Calculated properties

- LaNi9In2 (100) (P4/mbm), 12.3 Å thick film: optPBE-vdW N(E) within ~0.2 eV of EF 1.245 states/eV per atom, near-EF spin polarization -40.92 %, maximum local spin moment 0.357 Bohr magnetons
- Li2PdZnO4 (P2/m): DFT (PBEsol) shear modulus (VRH average) 52.83 GPa, modulus of elasticity (Hill average) 138.0 GPa, maximum phonon frequency at Γ (simulation cell) 553.9 cm⁻¹, Poisson's ratio (Voigt–Reuss–Hill average) 0.306, vL (polycrystal) 5.822 km s⁻¹, transverse sound velocity vt of the polycrystalline aggregate 3.080 km s⁻¹
- Mg4NiO5 (100) (C2/m), 17.1 Å thick film: HSE06 hybrid DFT net spin moment 0.20 Bohr magnetons per atom
- Rb2ReCl6 (Fm-3m): r2SCAN meta-GGA (remark: not the ground state) unit cell dimension a 10.04 Å [expt.: a = 9.868 Å (5 K, powder X-ray diffraction)]
- W3MoSi8 (Cmmm), Ge substituting for Si (next to 1 Mo, 5 Si and 4 W), 12.5% Ge: r2SCAN meta-GGA N(E) within ~0.4 eV of EF 0.113 states/eV per atom
- Ru5Rh4Pt (Pm), neutral Ru vacancy (site 4 of 5), supercell size: 40 atoms: r2SCAN meta-GGA N(E) within ~0.4 eV of EF 1.110 states/eV per atom
- In6Ga2As7Sb (Cm), Mg-on-In substitution (site 2 of 6), substitution level 1/18: r2SCAN meta-GGA ΔE_sub -0.04 eV
- MnFeSn4 (I422): r2SCAN meta-GGA net spin moment 0.75 Bohr magnetons per atom
- SrRuP (100) (P4/nmm), 10.0 Å thick film: r2SCAN+SOC N(E) within ~0.2 eV of EF 0.700 states/eV per atom
- Ti4NiAg (P4/mmm): HSE06 hybrid DFT N(E) within ~0.4 eV of EF 0.504 states/eV per atom
- Mg5Ag4Cu (P4/mmm), neutral Ag vacancy (8-fold site), supercell size: 40 atoms: DFT-LDA N(E) within ~0.4 eV of EF 0.293 states/eV per atom
- SmSeO3Cl (010) (Pnma), 3.6 Å thick film: HSE06 hybrid DFT CBM depth below vacuum 4.44 eV